Task: estimate the r2SCAN+rVV10 result for the (11-20) surface of NaSr3NbO6 (space group R-3c).
Answer: surface energy γ 1.1 J m-2

Q: What does DFT-HSE06 give for β-bismuth sesquioxide?
A: The calculated direct band gap is 2.68 eV.
In experiments on Bi2O3 (P-421c), the band gap is 2.58 eV (β, tetragonal).

Q: What does DFT-r2SCAN give for SnNiSc (space group Pnma)?
A: The shear modulus of elasticity is 44 GPa and the E-modulus is 115 GPa.

Task: estimate the DFT-r2SCAN result for tetragonal moly disilicide.
Answer: bulk modulus B 220 GPa
Measurements on MoSi2 (I4/mmm) find a bulk modulus of 191.8 GPa (tetragonal, sample density 5.991 g/cm3, about 96% dense).

Task: estimate the AMSET without the carriers' screening of phonons (r2SCAN's bands fitted to HSE06's, with spin-orbit coupling) result for Ga₂CuAsTe₂ (space group I-4m2).
Answer: AMSET-predicted Seebeck coefficient α at 600 K for 10¹⁹ cm⁻³ electron doping -222 uV/K and inverse electron lifetime due to polar phonons in the impurity-free crystal at 600 K 14.9 per ps

Q: What does DFT-r2SCAN give for the (212) surface of Sn₂HgLa (space group P4/mmm)?
A: The surface energy γ is 0.7 J m-2.

Task: estimate the isotropic Eliashberg theory in r2SCAN result for Cu₂Ni₄Sr₃P₆ (space group Immm).
Answer: Tc (isotropic Migdal–Eliashberg) 1.4 K

Task: estimate the DFT-HSE06 result for paratellurite (tellurium(IV) oxide).
Answer: ΔEf -0.9 eV/atom
When it is measured, the formation enthalpy is -322.7 kJ/mol.

Q: What does Slack's formula on r2SCAN+rVV10's elastic constants give for AlGaMgS₄ (space group I-4)?
A: The lattice thermal conductivity at 300 K from the Slack model is 4.6 W/m·K.

Q: What does Boltzmann equation in r2SCAN give for Sc3CrO6 (space group R-3)?
A: The fractional contribution of intermode tunnelling to κph at T = 300 K from the phonon Boltzmann equation in r2SCAN is 3.70 % and the mean relative phonon linewidth at 300 K (r2SCAN) is 0.9 %.

Task: estimate the DFT-r2SCAN result for Ru₃CoSc₄ (space group I4/mmm).
Answer: average volume per atom 16 Å³ per atom

Task: estimate the r2SCAN+U result for Mn₂LaRaO₆ (space group P4/mmm).
Answer: largest atomic magnetic moment 3.16 μ_B, magnetization 0.66 T, absolute value of the spin polarization at EF 100 % and energy of the lowest non-ferromagnetic order relative to the ferromagnetic state 38 meV per magnetic atom

Task: estimate the DFT-r2SCAN result for Ni2TaAl (space group Fm-3m).
Answer: line resistivity at 8 nm linewidth and 300 K (square cross-section, r2SCAN) 72.6 μΩ-cm

Task: estimate the DFT-r2SCAN result for Zr₅Se₄ (space group I4/m).
Answer: r2SCAN square-wire resistivity ρ (w = 8 nm, T = 300 K, any SOC correction included) 125.2 μΩ-cm, r2SCAN Drude scattering time τ of electrons at 300 K, including any SOC correction 8.0 fs, ρph(77 K) from Ziman's formula (r2SCAN, with any SOC correction) 16.12 μΩ-cm, plasma frequency ωp (r²SCAN, with any spin-orbit correction) 2.47 eV, r2SCAN phonon-limited temperature coefficient of resistivity α at 300 K with any correction for spin-orbit coupling 0.360 % per K and ratio of the resistivity along the least conductive direction to that along the most conductive 1.08

Q: What does r2SCAN, with independent particles give for Ti₃ZrN₄ (space group Cmmm)?
A: The extinction coefficient κ of the film at a wavelength of 365 nm is 0.80 and the refractive index n of the film at 365 nm is 2.14.

Task: estimate the DFT-r2SCAN result for TiMo3 (space group Immm).
Answer: average volume per atom 16 Å³ per atom

Q: What does anisotropic Eliashberg theory in r2SCAN give for PdLaSi₂ (space group Cmcm)?
A: The anisotropic Eliashberg Tc (r2SCAN, with any spin-orbit correction) is 0.6 K.

Task: estimate the GW (G₀W₀@r2SCAN) result for Zn₄MgTe₅ (space group P3m1) (start: r²SCAN).
Answer: calculated band gap Eg 2.5 eV

Task: estimate the r2SCAN+rVV10 result for CaZn2P2 (space group P-3m1).
Answer: smallest principal value of the conduction-band effective mass tensor 0.25 m_0, heaviest principal electron mass 1.45 m_0, interband spacing to the next-higher band at the electron band edge 2.17 eV, minimum energy separation to the next conduction band for states near the CBM 1.57 eV, absolute CBM offset between spin channels 0.00 eV and hole effective mass in the lightest direction 0.32 m_0

Q: What does r2SCAN, from the elastic constants give for Sc₂GeTe₄ (space group C2/m)?
A: The longitudinal sound velocity vl (polycrystalline average) is 3.71 km s⁻¹, the vt (polycrystal) is 2.13 km s⁻¹ and the ΘD (elastic) is 226 K.

Q: What does DFT-r2SCAN give for TiMnMgO₄ (space group Imma)?
A: The shear modulus of elasticity is 62 GPa and the E-modulus is 165 GPa.

Task: estimate the DFT-r2SCAN result for Au₄PdBa₈ (space group R-3m).
Answer: magnetic moment 0.0 μ_B/atom

Task: estimate the DFT-r2SCAN result for the (110) surface of AlMoFe₂ (space group Fm-3m).
Answer: surface energy γ 2.3 J m-2

Q: What does DFT-r2SCAN give for cementite (Fe3C) (space group Pnma)?
A: The magnetic moment is 1.7 μ_B/atom.
As measured, Fe3C (Pnma) has a saturation moment per atom of 1.2 μB (cementite, 291 K, average per Fe atom at 18 C).